DFT results

compound; space group; case; theory; remark; result; experiment
Pt5CoFe4; P4/mmm, #123; -; DFT (PBEsol); -; "lattice constant a 2.676 Å; lattice parameter c 18.62 Å; ρ 15.66 g/cc; ⟨dNN⟩ 2.650 Å; shortest bond length from Pt to its first coordination sphere 2.631 Å; maximum first-shell Pt–neighbour separation r_max 2.676 Å"; -
WFeO3F2; Cmcm, #63; -; PBE+U; -; "lattice constant a 3.756 Å; b-axis lattice constant 10.33 Å; lattice parameter c 9.918 Å"; -
BaCd2P2; P-3m1; -1.6% biaxial strain in the (0001) plane; DFT (PBE); -; "lattice constant a 4.380 Å; lattice parameter c 7.680 Å; ρ 5.520 g/cc; ⟨dNN⟩ 2.772 Å; shortest bond length from Ba to its first coordination sphere 3.246 Å; maximum first-shell Ba–neighbour separation r_max 3.246 Å"; unstrained BaCd2P2 (P-3m1): a = 4.402 Å (powder, Guinier X-ray diffraction)
LiFeHf2F11; C2/m; -; PBE+U; -; "lattice constant a 8.897 Å; b-axis lattice constant 6.731 Å; lattice parameter c 7.838 Å; interaxial angle β in the conventional cell 116.6 degrees"; -
InBiSe3; -; nanosheet, uniaxially strained in-plane by +2.4%, normal to a shortest lattice vector; DFT (PBE); -; "lattice constant a 4.048 Å; b-axis lattice constant 7.285 Å; ⟨dNN⟩ 2.794 Å; thickness excluding van der Waals radii 6.774 Å; shortest bond length from Se to its first coordination sphere 2.731 Å; maximum first-shell Se–neighbour separation r_max 3.166 Å"; -
MoNbO5; Amm2, #38; biaxial ε∥ = -0.75%, (001) plane; DFT (PBEsol); -; "lattice constant a 3.767 Å; b-axis lattice constant 3.804 Å; lattice parameter c 12.99 Å; ρ 4.797 g/cc; ⟨dNN⟩ 1.885 Å; shortest bond length from Nb to its first coordination sphere 1.804 Å"; -
InCsO2; P63/mmc, #194; -; DFT (PBEsol); -; "lattice constant a 3.416 Å; lattice parameter c 13.22 Å; ρ 6.950 g/cc; ⟨dNN⟩ 2.433 Å; shortest bond length from Cs to its first coordination sphere 2.962 Å; maximum first-shell Cs–neighbour separation r_max 2.962 Å"; -
Al5YN6; P3m1, #156; biaxial ε∥ = +1.5%, (11-20) plane; DFT (PBE); -; "lattice constant a 3.251 Å; lattice parameter c 15.97 Å; ρ 3.539 g/cc; ⟨dNN⟩ 1.950 Å; shortest bond length from Y to its first coordination sphere 2.129 Å; maximum first-shell Y–neighbour separation r_max 2.386 Å"; -
Zn2AgCo; P4/mmm, #123; -; DFT (PBE); -; "lattice constant a 2.864 Å; lattice parameter c 6.815 Å; ρ 8.841 g/cc; ⟨dNN⟩ 2.573 Å; shortest bond length from Zn to its first coordination sphere 2.494 Å; maximum first-shell Zn–neighbour separation r_max 2.910 Å"; -
ZrSi2O6; C222, #21; -; DFT (r2SCAN); -; "lattice constant a 5.165 Å; b-axis lattice constant 9.915 Å; lattice parameter c 5.999 Å; ρ 2.631 g/cc; ⟨dNN⟩ 1.653 Å; shortest bond length from Zr to its first coordination sphere 1.953 Å"; -
SnRu2PbO6; P4/mmm, #123; -; DFT (PBE); -; "lattice constant a 3.981 Å; lattice parameter c 7.913 Å; ρ 8.261 g/cc; ⟨dNN⟩ 2.145 Å"; -
MoTiN2; P-6m2, #187; at a pressure of 4 GPa; DFT (r2SCAN); -; "lattice constant a 2.865 Å; lattice parameter c 5.396 Å; ρ 7.436 g/cc; ⟨dNN⟩ 2.130 Å; avg. NN distance at the Mo site (6 neighbors) 2.126 Å"; -
MoWO6; P4mm, #99; -; DFT-LDA; doubtful; "lattice constant a 5.283 Å; ⟨dNN⟩ 1.814 Å"; -
double perovskite WZnSr2O6; P21/c, #14; biaxial ε∥ = +2%, (001) plane; DFT-LDA; -; "lattice constant a 5.672 Å; b-axis lattice constant 5.659 Å; lattice parameter c 9.532 Å; ρ 7.020 g/cc; ⟨dNN⟩ 2.044 Å; shortest bond length from O to its first coordination sphere 1.912 Å"; WZnSr2O6 (P21/c): a = 5.63, b = 5.606 Å (powder X-ray diffraction, on the paper's own axes)
Sc2GaN3; P-3m1; -2.4% uniaxial strain along [11-20]; DFT (PBEsol); -; "lattice constant a 3.131 Å; lattice parameter c 7.536 Å; ρ 5.326 g/cc; ⟨dNN⟩ 2.154 Å; shortest bond length from N to its first coordination sphere 2.113 Å; maximum first-shell N–neighbour separation r_max 2.246 Å"; -
SnSi3O8; C2, #5; -; DFT (PBEsol); -; "lattice constant a 7.217 Å; b-axis lattice constant 7.179 Å; lattice parameter c 7.237 Å; ρ 2.932 g/cc; ⟨dNN⟩ 1.651 Å; interaxial angle β in the conventional cell 90.40 degrees"; -